We ran DFT-PBEsol on Cu2HgGeS2Te2 (space group C2) (+2% biaxial strain in the (010) plane, other dimensions held) (remark: without LO-TO splitting) and found that its highest optical phonon frequency at Γ is 306 cm-1. When monoclinic Pt2PbSrBa2O6 (space group Cm, no. 8) is calculated with SevenNet-l3i5 (machine-learned potential) (remark: without LO-TO splitting), the highest optical phonon frequency at Γ is 556 cm-1. When tetragonal ZnHfSc2N (space group P4/mmm, no. 123) is calculated with PET-OMat-S (machine-learned potential) (remark: without LO-TO splitting), the highest optical phonon frequency at Γ is 554 cm-1. When trigonal barium zinc oxide (space group P3121, no. 152) (-3% axial strain along [1-100] at fixed cross-section) is calculated with rigid-ion Morse (force field) (remark: without LO-TO splitting), the highest optical phonon frequency at Γ is 757 cm-1. When Mg2GeO4 (space group Fd-3m) (at 6 GPa) is calculated with DFT-PBEsol (remark: without LO-TO splitting), the highest optical phonon frequency at Γ is 775 cm-1. Experiment gives Mg2GeO4 (Fd-3m) at ambient pressure a highest zone-centre phonon of 777 cm⁻¹ (powder, Raman). When TiTaWAg (space group P4mm) is calculated with DFT-PBEsol (remark: without LO-TO splitting), the highest optical phonon frequency at Γ is 260 cm-1. We ran DFT (r2SCAN) on rhombohedral W2SrBa2O9 (space group R-3m, no. 166) (strained +1.12% in shear between [1-100] and [0001]) (remark: without LO-TO splitting) and found that its highest optical phonon frequency at Γ is 885 cm-1. We ran DFT (r2SCAN) on trigonal Ge2ZnS2Te (space group P3m1, no. 156) (remark: doubtful: it relaxed to a cell whose proportions differ from the given one's by over 8%; without LO-TO splitting) and found that its highest optical phonon frequency at Γ is 362 cm-1.